First-principles data

| formula | space group | case | method | remark | result | observed |
|---|---|---|---|---|---|---|
| Na$_3$H$_2$F | I4/mmm, tetragonal | - | GGA-PBEsol | - | cell volume per atom 13.2 Å³/atom | - |
| SrIr2Si2 | I4/mmm | - | OFR2 | - | formation energy per atom -0.90 eV per atom | - |
| AlSiS | R-3m, rhombohedral | - | PBEsol on HSE06 bands with spin–orbit coupling | doubtful | μ$_e$,∥c (300 K) 48.52 cm2/V·s; electron mobility perpendicular to the strained plane at room temperature 48.52 cm2/V·s | - |
| BaSr$_2$AlO | P4/mmm, tetragonal | - | revTPSS | - | formation energy per atom -1.12 eV per atom | - |
| Mg$_5$Se$_2$Te$_3$ | I-4m2, tetragonal | - | HSE | without LO-TO splitting | highest-frequency Γ mode without LO–TO splitting 303 cm^-1 | - |
| CaAuGe | P-6m2 | - | optB86b-vdW+U | - | cell volume per atom 21.3 Å³/atom | CaAuGe (Pnma): volume = 20.76 Å³/atom (diffraction) |
| TiPtS$_3$Se | P3m1, trigonal | - | optPBE-vdW | - | net magnetic moment μ 0.05 μ_B/atom | - |
| K$_2$TaSBr$_5$ | I4mm, tetragonal | - | TASK | doubtful | average electron effective mass 1.45 m_0 | - |
| Mg2Cu2Al | Immm | - | vdW-DF-C09 | - | average DOS within approximately ±0.2 eV of the Fermi level 0.309 states/eV per atom | - |
| YZnAs | P-6m2 | - | GGA-PBEsol | - | average DOS within approximately ±0.2 eV of the Fermi level 0.159 states/eV per atom; average band velocity magnitude at E$_F$ 4.877 10⁵ m/s; Voigt–Reuss–Hill shear modulus 40.88 GPa; polycrystalline Young's modulus (Hill) 105.4 GPa; elastic stiffness constant C$_{11}$ 133.8 GPa; elastic stiffness constant C$_{12}$ 82.34 GPa | - |
| RbKNaSb | F-43m, cubic | - | HSE | - | calculated lowest direct bandgap 1.269 eV; directionally averaged hole effective mass (harmonic mean) 0.348 m_0 | - |
| SrSc2ZrO6 | P-3m1 | - | DFT-LDA | without LO-TO splitting | highest-frequency Γ mode without LO–TO splitting 812 cm^-1 | - |
| Au2CrO2 | P-3m1 | +1% biaxial strain in the (0001) plane, other dimensions held | GGA-PBEsol | doubtful: the k-mesh, or the interpolation on it, may be too coarse | net magnetic moment μ 0.54 μ_B/atom | - |
| CuAgIn$_2$S$_2$Se$_2$ | P1, triclinic | - | r²SCAN | - | average electron effective mass 0.07 m_0 | - |
| LaSi2Sb | P4/mmm | - | GGA-PBEsol | - | cell volume per atom 21.7 Å³/atom | - |
| LaCaSi$_4$ | I-4m2, tetragonal | - | r2SCAN+SOC | - | cell volume per atom 21.4 Å³/atom | - |